Computed values

| crystal | space group | theory | volume per atom [A^3/atom] | lab value |
|---|---|---|---|---|
| NaLiBa2Pd2H6 | P-3m1 | PBEsol | 14.9 | - |
| LiBiO3 | R-3c | WC | 12.1 | - |
| ordered Hf0.5Ti0.5O2 | P21 | PBEsol | 10.4 | - |
| TiSn3O8 | P3m1 | MACE-MPA-0 (machine-learned potential) | 28.7 | - |
| Ru3IrO8 | P2/m | MACE-MPA-0 (machine-learned potential) | 11.0 | - |
| In2Te5 | Cmc21 | PET-MAD-S 1.6+D3(BJ) (machine-learned potential) | 34.6 | In2Te5 (C2/c): volume = 35.19 Å³/atom (diffraction) |
| TaVNbTe6 | Cm | MACE-MPA-0 (machine-learned potential) | 27.1 | - |
| ScAg2Al | Fm-3m | PBEsol | 17.2 | volume = 17.68 Å³/atom (diffraction) |